Calculated properties

ordered NaBiS1.5Te0.5 (Cm, #8), +1.6% uniaxial strain along [100] by PET-OMat-S (machine-learned potential) -> energy difference ΔE with respect to the unstrained lattice 0.817 meV/atom, uniaxial tensile stress (negative in compression) 0.600 GPa
ordered InGa0.5Al0.5S3 (R3, #146) by SevenNet-l3i5 (machine-learned potential) -> single-crystal elastic constant C44 16.46 GPa, VRH Poisson's ratio 0.361, longitudinal sound velocity vl (polycrystalline) 5.212 km s⁻¹, isotropic aggregate VS 2.431 km s⁻¹, θD^el 297.8 K
ordered Sn0.5Ge0.25Si0.25O2 (Pm, #6), +1.5% biaxial strain in the (001) plane, other dimensions held by HSE06@PBE -> theoretical direct gap Eg,dir 2.563 eV
L10 PtZn, -2% biaxial strain in the (001) plane by LDA -> frequency of the lowest Γ-point optical mode (negative values denote imaginary frequencies) 158.3 1/cm
beta-gallium(II) sulfide, +1.5% biaxial strain in the (0001) plane by r2SCAN+D3(BJ) -> theoretical direct gap Eg,dir 1.892 eV [measured: unstrained GaS (P63/mmc): smallest direct gap = 2.8 eV (298 K, approximate one-photon absorption edge)]
ScGa3O6 (R3, #146) by MACE-MPA-0+D3(BJ) (machine-learned potential) -> modulus of rigidity (Hill average) 77.95 GPa, E_VRH 205.7 GPa, single-crystal elastic constant C11 330.1 GPa, single-crystal elastic constant C12 163.5 GPa, single-crystal elastic constant C13 117.3 GPa, single-crystal elastic constant C33 270.8 GPa
tin monoxide (Fm-3m, #225) by PBE -> K0 93 GPa [measured: SnO (P4/nmm): bulk modulus = 35 GPa (powder, energy-dispersive X-ray diffraction under pressure)]
beta-Ga2O3 (C2/m), +1% uniaxial strain along [010] by PBEsol -> energy difference ΔE with respect to the unstrained lattice 0.786 meV/atom, uniaxial tensile stress (negative in compression) 2.562 GPa
cubic SrTiO3 (Pm-3m), +2% uniaxial strain along [001] by rigid-ion Morse (force field) -> average volume per atom 12.2 A^3/atom [measured: unstrained SrTiO3 (Pm-3m): volume = 11.91 Å³/atom (diffraction)]
alpha-vanadium pentoxide, +3% biaxial strain in the (100) plane by LDA (remark: doubtful: it relaxed to a cell whose proportions differ from the given one's by over 8%) -> direction-averaged hole mass mh (harmonic mean) 2.049 mₑ, energy difference ΔE with respect to the unstrained lattice 9.816 meV/atom, average in-plane normal stress (+ tensile, − compressive) 4.339 GPa
TaNbV2O8 (P-1), spins alternating (001) planes by PBE -> average volume per atom 11.2 A^3/atom
WGe2SiO8 (Immm, #71), +2.4% biaxial strain in the (001) plane, other dimensions held by PBE -> mean density of states in a window of roughly ±0.4 eV centred on EF 0.230 states/eV per atom, energy difference ΔE with respect to the unstrained lattice 16.86 meV/atom, average in-plane normal stress (+ tensile, − compressive) 10.98 GPa
molybdenum disulfide, two-dimensional structure, +1.5% biaxial strain in its plane by non-SCC DFTB+LJ (tight binding) (remark: without LO-TO splitting) -> highest phonon wavenumber at q = 0 (without LO–TO splitting) 713 1/cm
Bi2InSbTe6, sheet by rSCAN (remark: doubtful) -> valence band maximum below the vacuum level 5.37 eV
Sc2BN3 (I4/mmm, #139) by PBE -> K0 118 GPa
W5Mo2N7 (P-6m2, #187), -2% uniaxial strain along [0001] by PET-OMat-S (machine-learned potential) -> average volume per atom 10.3 A^3/atom
2H-niobium disulfide (P63/mmc, #194), at 6 GPa by rev-vdW-DF2 -> mean density of states in a window of roughly ±0.2 eV centred on EF 0.855 states/eV per atom
Ba2AlAsSe6 (P4/mmm, #123) by PBE -> density 5.218 g/cm3, avg. NN distance rNN 2.765 Å, unit-cell edge length a 5.122 Å, unit-cell edge length c 10.31 Å, average of the 6 shortest interatomic distances from the As site 2.582 Å
Co3NiSi8 (I4/mmm), +2% biaxial strain in the (001) plane by PBE -> mean density of states in a window of roughly ±0.4 eV centred on EF 0.283 states/eV per atom, energy difference ΔE with respect to the unstrained lattice 6.686 meV/atom, average in-plane normal stress (+ tensile, − compressive) 4.179 GPa
LiBiO3 (R-3c) by BLYP (remark: doubtful) -> direction-averaged hole mass mh (harmonic mean) 3.063 mₑ
tantalum diselenide (P63/mmc, #194) by r2SCAN+rVV10 (remark: without LO-TO splitting) -> highest phonon wavenumber at q = 0 (without LO–TO splitting) 266 1/cm
PtPdNi2Ge4 (Pm) by PBEsol -> average volume per atom 14.7 A^3/atom
InCuS (Pma2, #28) by rVV10 (remark: doubtful) -> cell length b 4.216 Å, unit-cell edge length c 9.978 Å
ordered Ge0.5Si2.5N4 (Pm, #6), -3% biaxial strain in the (001) plane by MACE-MPA-0 (machine-learned potential) -> average volume per atom 10.5 A^3/atom
MoCrSb4 (P2/m, #10), -1.5% biaxial strain in the (001) plane, other dimensions held by PET-OMat-S (machine-learned potential) -> energy difference ΔE with respect to the unstrained lattice 5.495 meV/atom, average in-plane normal stress (+ tensile, − compressive) -2.659 GPa
thorium diantimonide (P4/nmm, #129) by r2SCAN+SOC -> mean density of states in a window of roughly ±0.2 eV centred on EF 0.360 states/eV per atom
GeSn5 (P3m1, #156) by PBEsol -> average volume per atom 32.6 A^3/atom
PbSnSeTe (R3m, #160), -3.6% biaxial strain in the (0001) plane by LDA -> energy difference ΔE with respect to the unstrained lattice 19.23 meV/atom, average in-plane normal stress (+ tensile, − compressive) -2.950 GPa
sodium lanthanum titanate (Imm2, #44) by HSE06 -> theoretical direct gap Eg,dir 3.523 eV
tetragonal lead titanate (P4mm, #99) by PBEsol -> unit-cell edge length a 3.875 Å, unit-cell edge length c 4.190 Å, density 7.997 g/cm3, avg. NN distance rNN 1.999 Å [measured: a = 3.902, c = 4.156 Å (tetragonal perovskite, single crystal, 298 K, neutron diffraction), density = 7.94 g/cm³ (tetragonal, calculated from crystal structure)]
InGa5P5As (P3m1, #156), +1% uniaxial strain along [0001] by PET-MAD-S 1.6+D3(BJ) (machine-learned potential) -> energy difference ΔE with respect to the unstrained lattice 0.940 meV/atom, uniaxial tensile stress (negative in compression) 1.420 GPa
Pd3Ge (Fm-3m, #225), at 15 GPa by r2SCAN -> average volume per atom 13.8 A^3/atom